- Al2 Ga1 In1 O6 (R3): MACE-MPA-0 (machine-learned potential) shear modulus (Hill average) 98.38 GPa, Young's modulus (Hill average) 252.1 GPa, highest zone-centre vibration of the computed cell 671.5 cm⁻¹, energy of mixing from GaAlO3 and InAlO3 in the R3c structure 15.21 meV/atom, Poisson's ratio (Hill average) 0.281, longitudinal speed of sound in a polycrystal 7.617 km/s
- α-MoSi$_{2}$, (100) slab, 8.0 Å thick layer: DFT-LDA density of states within about 0.2 eV of the Fermi level 0.576 states/eV per atom
- B2 C1 Ni2 Y1 (I4/mmm), (100) slab, 3.5 Å thick layer: RPBE work function 3.8 eV
- Bi1 Sb5 Se2 Te7 (Cm), freestanding sheet, 1-layer-thick film: r²SCAN+D3(BJ) mean distance to the nearest neighbour 2.956 Å, height between the outermost atoms 7.503 Å, lattice constant a 4.225 Å, lattice constant b 21.99 Å
- Br1 Cl1 N2 Ti2 (Pmm2): PET-MAD-S 1.6+D3(BJ) (machine-learned potential) volume 17 Å³/atom
- C1 Si3 (P$\bar{4}$m2): r2SCAN meta-GGA density of states within about 0.4 eV of the Fermi level 0.090 states/eV per atom
- Ge1 Mo1 Si1 (Pmn2$_{1}$), $\mathrm{Al_{Ge}}$ (10-fold site), dopant: Al, 12.5%: DFT (PBE) density of states within about 0.4 eV of the Fermi level 0.186 states/eV per atom
- zincblende CdSe, (110) slab, 8.8 Å thick layer: r2SCAN meta-GGA electron affinity 4.2 eV [experimental value: CdSe (hexagonal, P63mc): electron affinity 4.95 eV]
- wurtzite ZnSe (P63mc), (11-20) surface, 6.0 Å film: r2SCAN meta-GGA computed smallest direct gap 2.807 eV [experimental value: bulk ZnSe (wurtzite, P63mc): band gap 2.8 eV (300 K, direct)]
- Ge1 Hf1 Nb1 O8 Ti1 (P222): r2SCAN meta-GGA (remark: doubtful) density of states within about 0.4 eV of the Fermi level 0.217 states/eV per atom, spin polarisation near the Fermi level 99.54 %
- Ge1 Sn3 (P3m1), (11$\bar{2}$0) slab, d$_{slab}$ = 4.5 Å, hydrogen termination: r2SCAN meta-GGA electron affinity 2.9 eV
- Bi2 Ca1 (Cmcm): r²SCAN+D3(BJ) density of states within about 0.2 eV of the Fermi level 0.340 states/eV per atom
- hexagonal Na$_{3}$Bi (P6$_{3}$/mmc), (0001) slab, 9.6 Å thick layer: HSE06 hybrid DFT electron affinity 2.5 eV
- SiSe2 (I-42d): SevenNet-l3i5+D3(BJ) (machine-learned potential) volume 25 Å³/atom [experimental value: SiSe2 (Ibam): volume 28.28 Å³/atom (diffraction)]
- zincblende CdS: DFT (PBEsol) bulk modulus 61 GPa [experimental value: CdS (greenockite, P63mc): bulk modulus 60.7 GPa (single crystal, 298 K, adiabatic, constant electric field)]
- Cr1 Ga1 O3 (R3c): LAK largest spin moment on one atom 2.898 μB
- Co1 O6 V2 (C2/m), $\mathrm{Va_{V}}$[0], supercell of 27 atoms: DFT (PBEsol) mean outward shift of the defect site's first shell of neighbours 0.227 Å, largest shift of a host atom 0.609 Å
- Nb1 S8 V1 W2 (Pmm2), $\mathrm{Va_{S}}$[0] (site 3 of 4), 24-atom simulation cell, with respect to the elemental phases: PBE+D3(BJ) formation energy 3.7 eV
- C2 Cr1 Ti1 (R$\bar{3}$m), $\mathrm{Fe_{Cr}}$, substitution level 1/7: DFT (PBEsol) density of states within about 0.4 eV of the Fermi level 0.545 states/eV per atom, spin polarisation near the Fermi level -2.55 %, net spin moment of the cell 2.78 μB, largest spin moment on one atom 1.452 μB
- rutile TiO2 (P42/mnm), (100) surface, 9.3 Å film: DFT (PBE) ionization potential 7.7 eV [experimental value: TiO2 (P42/mnm): ionisation energy 8.2 eV ((110) face)]
- O2 Sn1 (P3$_{2}$21), (0001) slab, 6.4 Å thick layer: DFT (PBE) ionization potential 8.0 eV [experimental value: O2 Sn1 (P42/mnm): ionisation energy 8.6 eV]
- Al4 Ni1 Zn1 (I422), (100) slab, 6.0 Å thick layer: DFT-LDA (remark: doubtful: it includes the strain energy of another functional's geometry) surface energy 1.3 J/m2
- S8 Sn3 Ti1 (R$\bar{3}$m): rSCAN computed widest gap near the Fermi level 0.842 eV, computed gap between filled and empty levels 0.842 eV
- PbBr2 (Cmce): HSE06@PBE (remark: doubtful: a label or description may not fit the structure that was computed) computed smallest direct gap 3.339 eV [experimental value: PbBr2 (Pnma): optical gap 3.93 eV (8 K, two-photon excitation spectroscopy)]